Computed values

crystal  symmetry  functional  result  measured
Nb$_{3}$MoN$_{4}$ (niobium molybdenum nitride)  P$\bar{6}$m2  SevenNet-0 (machine-learned potential)  elastic constant C44 96.11 GPa; Poisson's ratio (Hill average) 0.388; longitudinal speed of sound in a polycrystal 6.663 km/s; transverse speed of sound in a polycrystal 2.846 km/s; elastic Debye temperature 433.1 K  -
intermetallic Li$_{2}$MgTl  Fm$\bar{3}$m  LDA  elastic constant C44 43.38 GPa; Poisson's ratio (Hill average) 0.236  -
Rh  Fm-3m  PBE  elastic constant C44 185.5 GPa; Poisson's ratio (Hill average) 0.252; longitudinal speed of sound in a polycrystal 6.165 km/s; transverse speed of sound in a polycrystal 3.551 km/s; elastic Debye temperature 486.5 K  C44 184 GPa (single crystal), Poisson's ratio 0.26 (polycrystal, 295 K), longitudinal speed of sound 6.194 km/s (fcc), transverse speed of sound 3465 m/s (polycrystal, 293 K), Debye temperature 478 K (calorimetric, low-temperature limit)
HfTaNbC$_{3}$ (hafnium tantalum niobium carbide)  I4mm  PET-OMAD-S (machine-learned potential)  elastic constant C44 121.5 GPa; Poisson's ratio (Hill average) 0.252; longitudinal speed of sound in a polycrystal 6.366 km/s; transverse speed of sound in a polycrystal 3.665 km/s; elastic Debye temperature 539.2 K  -